Computed values

Al₈Fe₃ (C2/c) was studied in r²SCAN, where its magnetization M equals 0.00 Bohr magnetons per atom. The (110) surface of BiBa₄AsO (I4mm) was studied in r²SCAN+rVV10, where its surface energy per unit area equals 0.56 J/m². CaRh2B2 (Fddd) was studied in r²SCAN, where its shear elastic modulus equals 58 GPa and its modulus of elasticity in tension equals 155 GPa. Fe₈Mn (I4/mmm) was studied in r²SCAN, where its formation energy equals 0.05 eV per atom. Within HSE, Ga₂SbP (I-42d) is found to have a largest eigenvalue of the κ_l tensor at 300 K (HSE06 + BTE) of 28.71 W/(m K). Hf4ZrC4 (C2/m) was studied in r²SCAN, where its electron-phonon resistivity at 300 K equals 19.2 μΩ-cm. Within HSE, Ga₂Si₂O₇ (P2₁/c) is found to have a calculated bandgap energy of 5.85 eV. Within B3LYP, Zn₂SiS₄ (I-42m) is found to have a formation energy of -0.89 eV per atom. Sn₂Te₃ (R-3m) was studied in HSE06+D3 (remark: without scattering by electrons; metallic, and in good metals electrons carry most of the heat; the lattice part leaves out scattering by electrons, so may be too high), where its κ_L along a at 300 K (HSE06, BTE) equals 2.68 W/(m K), its κ_ph,b (300 K, HSE06 BTE) equals 2.68 W/(m K), its lattice thermal cond. κ_latt ∥ c (T = 300 K, HSE06, Boltzmann eq.) equals 1.82 W/(m K), its largest eigenvalue of the κ_l tensor at 300 K (HSE06 + BTE) equals 2.68 W/(m K) and its average isotopically pure lattice thermal conductivity at 300 K (BTE, HSE06) equals 2.43 W/(m K). Within r²SCAN, MnOs (P-6m2) is found to have a maximum local magnetic moment of 3.28 Bohr magnetons, a μ_0M_s of 0.00 T, an absolute DOS spin polarization at E_F of 0.00 % and an energy change from FM to the most stable non-FM ordering of -283 meV per magnetic atom. Within r²SCAN+rVV10, Ni₃GeS (Pnma) is found to have a density ρ of 7.28 g/cm³, an E_hull (compound itself excluded from the hull) of 171 meV per atom, an E_coh per atom of 4.57 eV per atom and a density of states at the Fermi energy of 0.71 per eV per atom. Within r²SCAN+U, CaV2(AsO4)2F2 (C2) (remark: without scattering by spins) is found to have a κ_L along a at 300 K (BTE, r2SCAN+U) of 2.92 W/(m K), a r2SCAN+U phonon thermal conductivity in the b direction at 300 K from the Boltzmann transport equation of 2.88 W/(m K), a c-axis lattice thermal conductivity at 300 K from the Boltzmann transport equation with r2SCAN+U of 2.63 W/(m K), a phonon thermal conductivity κ_ph in the direction where it is highest, from the Boltzmann equation with r2SCAN+U at 300 K of 3.26 W/(m K) and a directionally averaged isotopically pure lattice thermal conductivity κ_lat at 300 K from the Boltzmann transport equation with r²SCAN+U of 2.90 W/(m K). Within r²SCAN, TiSi2-type TiGe₂ is found to have a line resistivity at 8 nm linewidth and 300 K (square cross-section, r2SCAN with any spin-orbit coupling correction) of 28.2 μΩ-cm, an electron Drude lifetime τ_D at T = 300 K from r2SCAN, with spin–orbit correction if any of 14.0 fs, a phonon contribution to the resistivity at 77 K from Ziman's formula with the r2SCAN functional and any spin-orbit coupling (SOC) correction of 1.73 μΩ-cm, a bare plasma frequency from the r2SCAN functional, after any correction for spin-orbit effects of 5.02 eV, a temperature coefficient of the phonon-limited resistivity at 300 K (r2SCAN, with any spin-orbit correction) of 0.378 % per K and a resistivity anisotropy ρ_max/ρ_min (r2SCAN, with any spin-orbit correction) of 1.19. Within r²SCAN, TiSb₁₂O₂₀ (I23) is found to have a magnetization M of 0.00 Bohr magnetons per atom. Within HSE, Te₂SeO₇ (Pmn2₁) is found to have a calculated bandgap energy of 4.53 eV. Cr₄Mn₅O₁₂ (P-1) was studied in r²SCAN+U, where its density ρ equals 4.90 g/cm³ and its E_hull (compound itself excluded from the hull) equals 13 meV per atom. The (110) surface of Zr₃Mg (Pm-3n) was studied in r²SCAN, where its WF equals 3.51 eV. The (01-12) surface of Sr₆CdZrB₆O₁₈ (R-3) was studied in r²SCAN, where its surface energy per unit area equals 0.98 J/m². Cu2ZnSiTe2S2 (C2) was studied in r²SCAN+rVV10, where its r2SCAN Boltzmann-transport lattice thermal conductivity κ_l along the best-conducting direction at 300 K equals 6.37 W/(m K) and its increase in lattice thermal conductivity on isotopic purification at 300 K (dispersion-corrected r2SCAN) equals 1.76 %. Within phonons alone in r²SCAN, at 300 K, Pt₈LaAs₂ (C2/m) is found to have an electron MFP at 300 K from r²SCAN of 5.2 nm. jimboite (Mn₃B₂O₆) was studied in r²SCAN+U, where its atomic volume equals 10.5 Å³/atom. In the lab, Mn3B2O6 (Pnnm) shows a volume of 10.44 Å³/atom (diffraction). Pt₂Ge (I4/mmm) was studied in r²SCAN, where its magnetization M equals 0.00 Bohr magnetons per atom. Ag₃SbS₄ (Pmn2₁) was studied in HSE, where its calculated bandgap energy equals 1.19 eV. GaZnGd (P6₃/mmc) was studied in Meep, on r²SCAN, where its extinction ratio of the wire grid at 365 nm equals 27.0 dB and its optical transmission through the wire-grid polarizer (WGP) at 365 nm equals 65 %. Sn₇Co₃ (Im-3m) (temperature: 300) was studied in r²SCAN, where its four-phonon contribution to the total scattering rate of heat-carrying phonons at 300 K (BTE, r2SCAN) equals 6.9 % and its MFP below which phonons contribute 50% of κ_lat at 300 K (r²SCAN, BTE) equals 24.7 nm. orthorhombic perovskite HfCdO₃ (temperature: 300) was studied in Boltzmann equation in the hybrid HSE06, where its orientationally averaged κ_ph at T = 300 K from the BTE with HSE06 force constants equals 3.43 W/(m K), its lowest directional lattice thermal conductivity at 300 K from the Boltzmann transport equation with HSE06 equals 3.27 W/(m K), its ratio of largest to smallest principal lattice thermal conductivity at 300 K from the phonon Boltzmann equation at the HSE06 level equals 1.13, its mean relative phonon linewidth at 300 K (BTE, HSE06) equals 3.31 % and its coherence (tunnelling) conductivity normalised to total κ_L at 300 K (HSE06 + BTE) equals 15.43 %. Hf₂Ge (I4/mcm) was studied in r²SCAN, where its charge-current spin polarization P_j (majority spin positive) equals 0.00 %, its min. plasma freq. over all directions equals 2.88 eV, its max. eigenvalue of the ω_p tensor equals 5.12 eV, its ρλ figure of merit equals 19.3 10⁻¹⁶ Ω m², its best-axis resistivity scaling figure of merit ρ_0 × λ equals 11.1 10⁻¹⁶ Ω m² and its ρλ along the worst axis equals 30.5 10⁻¹⁶ Ω m². Within r²SCAN, the (001) surface of BiNdO₂Cl₂ (P4mm) (remark: may be polar) is found to have a surface energy per unit area of 0.41 J/m². Cr₂SiO₄ (Fddd) (temperature: 300) was studied in Boltzmann equation in PET-OMat, on a structure that the potential relaxed and DFT didn't, where its Tr(κ_L)/3 at 300 K (BTE, ML interatomic potential) equals 5.56 W/(m K), its phonon thermal conductivity in the direction of highest conductivity at 300 K from Boltzmann transport calculations with an ML potential equals 8.59 W/(m K), its Boltzmann-transport lattice thermal conductivity κ_l along the poorest-conducting direction at 300 K from a machine-learned force field equals 2.90 W/(m K), its κ_L,max/κ_L,min at 300 K (MLIP, BTE) equals 2.96, its average isotopically pure lattice thermal conductivity at 300 K (BTE, machine-learning potential) equals 5.58 W/(m K) and its mean ratio of phonon linewidth to phonon frequency at 300 K from the Boltzmann equation with MLIP force constants equals 3.14 %. Within GGA-PBEsol, Pd₂SrGe₂ (I4/mmm) is found to have a phonon contribution to the resistivity at T = 300 K along the best-conducting axis of 23.40 μΩ-cm, a ratio of the largest to the smallest principal resistivity of 1.46, a phonon contribution to the electrical resistivity at 77 K (Ziman formula) of 6.24 μΩ-cm, a temperature coefficient of the phonon-limited resistivity at 300 K of 0.345 % per K, an electron momentum relaxation time at 300 K (Drude model) of 5.7 fs and a DFT-PBEsol intraband plasma frequency of 5.38 eV. Within r²SCAN, Ni₆O₇ (R-3) is found to have an atomic volume of 9.4 Å³/atom. HgBa₂O₂Cl₂ (C2/m) was studied in HSEsol, where its magnetization M equals 0.00 Bohr magnetons per atom.